Task: estimate the r2SCAN result for a neutral hafnium vacancy defect (Vac_Hf) (site 2 of 3) in Hf3ZrMoWN6 (R3) (supercell of 48 atoms).
Answer: mean outward shift of the defect site's first shell of neighbours 0.128 Å

Experimentally, SiC (F-43m) has a volume of 10.35 Å³/atom (diffraction).
Q: What does LDA give for 3C-SiC (F-43m)?
A: The volume is 10 Å³/atom.

As measured, Bi (phase not stated) has a mean surface energy of 0.55 J/m² (523 K, approximate value).
Task: estimate the PET-MAD-S 1.6 (machine-learned potential) result for a (0001)-oriented rhombohedral Bi surface (t_film = 3.8 Å).
Answer: surface energy 0.1 J/m2

Task: estimate the HSE06@PBE result for a sheet of Ga2TeSe (remark: doubtful).
Answer: ionization potential 6.0 eV

Q: What does PBEsol give for a neutral Hf-on-Ti antisite in HfTi2N3 (I4/mmm) (30-atom cell)?
A: The density of states within about 0.4 eV of the Fermi level is 0.370 states/eV per atom.

Q: What does PET-MAD-S 1.6 (machine-learned potential) give for the (100) surface of PbS2 (I4/mcm) (12.1 Å film)?
A: The surface energy is 0.4 J/m2.

Q: What does rigid-ion Morse (force field) give for Li2ZrSiO5 (P4/nmm)?
A: The shear modulus (Hill average) is 95.37 GPa, the Young's modulus (Hill average) is 242.3 GPa, the elastic constant C11 is 373.2 GPa, the elastic constant C12 is 68.53 GPa, the elastic constant C13 is 90.43 GPa and the elastic constant C33 is 336.8 GPa.

Q: What does PBE+D3(BJ) give for a sheet of ZrTiSe4 (P2/m) (1L) (remark: doubtful)?
A: The density of states within about 0.2 eV of the Fermi level is 0.167 states/eV per atom.

Q: What does RPBE+D3 give for LuAlO3 (I4/mcm)?
A: The calculated band gap is 4.1 eV.

Task: estimate the PBEsol result for LiCo2GaO4 (C2/m) (remark: doubtful).
Answer: density of states within about 0.2 eV of the Fermi level 0.088 states/eV per atom

Q: What does r2SCAN give for a (010)-oriented Sr3As4 surface (Fdd2) (t_film = 4.4 Å)?
A: The surface energy is 0.5 J/m2.

Task: estimate the MACE-MPA-0 (machine-learned potential) result for a neutral gallium-on-indium antisite (Ga_In) in In3AlGa2N6 (P31m) (36-atom simulation cell, with respect to the elemental phases).
Answer: formation energy -1.3 eV

Q: What does PET-OMAD-S (machine-learned potential) give for the (110) surface of InAlN2 (I-42d) (5.0 Å film)?
A: The surface energy is 1.9 J/m2.

Q: What does PBEsol give for Hf6C5 (C2/m)?
A: The density of states within about 0.4 eV of the Fermi level is 0.228 states/eV per atom.

Task: estimate the MACE-MPA-0+D3(BJ) (machine-learned potential) result for a neutral Al vacancy (site 2 of 4) in Al4Se3S (P3m1) (32-atom cell, from the pure elements).
Answer: formation energy 2.1 eV

Task: estimate the PBE+D3(BJ) result for substitutional arsenic on the selenium site (As_Se) (site 1 of 3) in Ga4TeSe3 (P3m1) ((0001)-oriented, in-plane biaxial strain of +2.4%, 1 of 12 sites doped) (remark: doubtful).
Answer: substitution energy 1.1 eV

Task: estimate the PBEsol result for substitutional phosphorus on the tellurium site (P_Te) in cubic Rb2Te (1 out of 8).
Answer: substitution energy 3.2 eV

Task: estimate the MACE-MPA-0 (machine-learned potential) result for a neutral In-on-Al antisite in InGa2AlP4 (Cm) (32-atom cell, from the pure elements).
Answer: formation energy 0.9 eV

Task: estimate the LAK result for a neutral iodine vacancy defect (Vac_I) (site 2 of 2) in TlPbI3 (Cmcm) (supercell of 30 atoms).
Answer: net spin moment of the cell 1 μB and largest spin moment on one atom 0.246 μB

Q: What does PBEsol give for SnSi2S3O3 (P1)?
A: The electron effective mass is 0.46 m_e.

Experimentally, Pt (Fm-3m) has a mean surface energy of 2.28 J/m² (at the melting point).
Task: estimate the SevenNet-l3i5 (machine-learned potential) result for a (001)-oriented Pt surface (t_film = 21.8 Å).
Answer: surface energy 1.6 J/m2

Task: estimate the AM05 result for the (11-20) surface of In5P4As (R3m) (4.2 Å film).
Answer: ionization potential 5.2 eV

Task: estimate the HSE06@PBE result for a (11-20)-oriented rhombohedral perovskite BiAlO3 surface (t_film = 5.4 Å).
Answer: calculated smallest direct gap 3.708 eV

Q: What does HSE06 give for MnNiP (P-62m)?
A: The largest spin moment on one atom is 3.572 μB.